Computed values

Calculations on Co5Ag3 (space group Cmmm) with EAM (force field) yield a cell volume per atom of 13.6 Å^3/atom.
Calculations on the point defect Ti_{Nb} (site 1 of 2) in NbRh (space group P2/m, monoclinic) (1 in 12) with r2SCAN (remark: doubtful: the cells may differ in a second way, such as a distortion that only some of them made, so their differences needn't come from the stated change) yield a unit-cell parameter a of 4.744 angstrom, a b lattice parameter of 2.890 angstrom and a unit cell dimension c of 7.172 angstrom.
Calculations on Hf₂ZrVMn₂Si₄ (space group Cm, monoclinic) with WC (remark: doubtful: it includes the strain energy of another functional's geometry) yield a heat of formation of -0.66 eV/atom.
With r2SCAN, we obtain for the neutral point defect V_{Mg} (next to 2 Ag, 9 Mg and 3 Rh) in Mg₃RhAg (space group Cmcm, orthorhombic) (30-atom cell) a mean radial displacement of the defect's first coordination shell (positive outward) of -0.045 angstrom and a greatest distance moved by any host atom of 0.223 angstrom.
Calculations on MnNi₃Te₃Se (space group R3m, rhombohedral) with LDA (remark: doubtful: it includes the strain energy of another functional's geometry) yield a heat of formation of -0.09 eV/atom.
With PBEsol, we obtain for the neutral point defect Pt_{B} in LaPt₃PdB (space group P3̄1m, trigonal) (36-atom cell) an average DOS within approximately ±0.4 eV of the Fermi level of 0.411 states/eV per atom.
With HISS, we obtain for the strontium zincate(101̄0) surface (space group P3₁21, trigonal) (6.5 Å film) a calculated bandgap energy of 4.03 eV. In experiments on SrZnO2 (Pnma), the band gap is 3.95 eV (nanostructure, optical absorption edge).
With r2SCAN+rVV10, we obtain for NaFeAlH6 (space group P312) a calculated largest gap near EF of 1.677 eV and a calculated occupied-unoccupied gap of 1.677 eV.
With rev-vdW-DF2, we obtain for Ti3V3Pt2 (space group R32) a cell volume per atom of 14.6 Å^3/atom.
With r2SCAN, we obtain for HAlTeO₅ (space group C2/c, monoclinic) a shear modulus (VRH average) of 43.78 GPa, an isotropic Young's modulus in the Voigt–Reuss–Hill (VRH) scheme of 108.9 GPa, a Poisson's ratio (Voigt–Reuss–Hill average) of 0.243, a vL (polycrystal) of 5.511 km/s, a polycrystalline shear wave velocity of 3.210 km/s and a Debye temperature from elastic wave velocities of 469.6 K.
Calculations on the neutral point defect Rhᵢ in La₄Rh₃ (space group I4̄3d, cubic) (28-atom cell) with r2SCAN yield a greatest distance moved by any host atom of 1.254 angstrom.
With optB88-vdW, we obtain for the point defect Ca_{Zn} in ilmenite zinc tin trioxide (1 in 8) (remark: doubtful: it includes the strain energy of another functional's geometry) a substitutional energy of -3.71 eV.
Calculations on Pt₈Sb (space group I4/mmm, tetragonal) with SevenNet-0 (machine-learned potential) (remark: without LO-TO splitting) yield a highest phonon wavenumber at q = 0 (without LO–TO splitting) of 111 cm-1.
With PBEsol, we obtain for BaZrF6 (space group Cmme) a unit-cell parameter a of 7.608 angstrom, a b lattice parameter of 11.35 angstrom and a unit cell dimension c of 5.492 angstrom. Experiment gives it a = 7.681, b = 11.357, c = 5.511 Å (293 K, diffraction, on the paper's own axes).
Calculations on the CaRuCoAs₂(100) surface (space group I4̄m2, tetragonal) (7.9 Å film) with OFR2 yield an E_vac − EF of 4.18 eV.
With rMS-RPBEl, we obtain for an ultrathin sheet of PtNiS₄ (space group P2/m, monoclinic) (2 layers) a calculated bandgap energy of 0.26 eV.